HSE06 run on Sr9P5N (Cm) finished: highest zone-centre vibration of the computed cell = 331.8 cm⁻¹
SCAN run on CuCs4KO2Se (No. 123) finished: calculated band gap = 1.09 eV
r2SCAN run on Al2YCu3O6 (No. 12) (remark: doubtful: the cell and its end members may not have kept one structure) finished: energy of mixing from CuAlO2 and CuYO2 in the R-3m structure = 87.53 meV/atom
HSE06 run on TiTa2GeSi5 (No. 5) finished: density of states within about 0.2 eV of the Fermi level = 0.193 states/eV per atom
PBEsol run on SnSrF6 (No. 148) finished: elastic constant C33 = 22.03 GPa, elastic constant C44 = 13.23 GPa, Poisson's ratio (Hill average) = -0.024, longitudinal speed of sound in a polycrystal = 2.354 km/s, transverse speed of sound in a polycrystal = 1.684 km/s, elastic Debye temperature = 198.7 K
r2SCAN run on LaAg3Au (Imm2) finished: formation energy = -0.33 eV/atom
rev-vdW-DF2 run on CuAlSe2 (P42/m) (remark: doubtful: it includes the strain energy of another functional's geometry) finished: formation energy = -0.51 eV/atom
r2SCAN run on In5Ga2P3As4 (R3m) finished: lowest optical phonon at the zone centre (negative if imaginary) = 28.64 cm⁻¹, mean lattice thermal conductivity at 300 K = 15.09 W/(m K), lattice thermal conductivity across the c axis at 300 K = 16.18 W/(m K), lattice thermal conductivity along the c axis at 300 K = 12.90 W/(m K), mean lattice thermal conductivity at 300 K with a single isotope of each element = 15.15 W/(m K)
DD-PBE0 run on GaPt2Zr2Sb (No. 122) finished: calculated band gap = 1.31 eV
rSCAN run on HgPtNbLi (No. 216) finished: formation energy = -0.29 eV/atom
PET-MAD-S 1.6 (machine-learned potential) run on WLuN3 (No. 6) finished: lowest optical phonon at the zone centre (negative if imaginary) = 109.9 cm⁻¹, mean lattice thermal conductivity at 300 K = 16.14 W/(m K), mean lattice thermal conductivity at 300 K with a single isotope of each element = 16.18 W/(m K)
PBEsol run on SrSi2 (R-3m) (remark: without LO-TO splitting) finished: highest zone-center phonon = 434 cm-1
HSE06 run on ZnMgGeS4 (No. 82) finished: calculated band gap = 3.54 eV
PET-OMat-S (machine-learned potential) run on Al4PtIr3 (No. 47) finished: bulk modulus = 213 GPa
r2SCAN run on Ba2Sr2InGa3Al4 (I4mm) finished: lattice constant a = 6.385 Å, lattice constant c = 16.15 Å, density = 4.448 g/cm³, mean distance to the nearest neighbour = 2.944 Å, shortest distance from In to its first shell of neighbours = 2.874 Å, longest distance from In to its first shell of neighbours = 2.874 Å
HSE06 run on InCuSr2O3Se (No. 129), on the lattice of Sr2CuInO3S finished: calculated band gap = 1.93 eV [experiment: unstrained InCuSr2O3Se (P4/nmm): band gap = 1.88 eV (powder, diffuse reflectance)]
r2SCAN run on RhRuHf2 (No. 225) finished: resistivity at 300 K = 21.9 μΩ cm
PBEsol run on Ga5InAs6 (No. 146) finished: lowest optical phonon at the zone centre (negative if imaginary) = 49.40 cm⁻¹
r2SCAN run on AgAu6 (No. 123) finished: density of states within about 0.2 eV of the Fermi level = 0.230 states/eV per atom
vdW-DF3-opt2 run on ZnNa2GeSe4 (No. 7) (remark: doubtful: it includes the strain energy of another functional's geometry) finished: formation energy = -0.74 eV/atom
SCAN run on MgSe2 (R-3m), +1.2% biaxial strain in the (0001) plane finished: energy relative to the unstrained cell = 1.943 meV/atom, mean in-plane stress, positive in tension = 1.136 GPa
HSE06 run on r-BN (No. 160) finished: calculated smallest direct gap = 6.135 eV [experiment: BN (hexagonal (h-BN), P63/mmc): smallest direct gap = 6.4 eV (film, 300 K, photocurrent spectroscopy)]
r2SCAN run on OsThH6 (No. 166), +3% biaxial strain in the (10-10) plane (remark: without LO-TO splitting) finished: highest zone-center phonon = 2096 cm-1
MACE-MPA-0 (machine-learned potential) run on FeRb2Br4 (No. 139) (remark: not the ground state; without LO-TO splitting) finished: highest zone-center phonon = 133 cm-1
PBEsol+DMFT run on delafossite PdCoO2 (R-3m) finished: largest lasting moment of a d shell in the paramagnet = 0.061 μB, largest instantaneous moment of a d shell = 1.030 μB, mass enhancement of the quasiparticles = 1.226
optPBE-vdW run on NiSi2 (Fm-3m) finished: calculated band gap = 0.00 eV
HSE06 run on Ga5NAs4 (No. 119) finished: calculated band gap = 0.69 eV
LDA run on marcasite-type NiSb2 finished: volume = 20.2 Å³/atom [experiment: volume = 20.95 Å³/atom (diffraction)]
PBEsol run on ScLaTe (No. 129) finished: volume = 26.9 Å³/atom
PET-OMat-S (machine-learned potential) run on ZrSi5N8 (No. 216) finished: volume = 9.4 Å³/atom
HSE06+D3(BJ) run on TiSn2S2Se4 (No. 164) finished: calculated band gap = 0.76 eV
PBEsol run on Al4BaGe2Si (No. 123) finished: resistivity at 300 K = 26.8 μΩ cm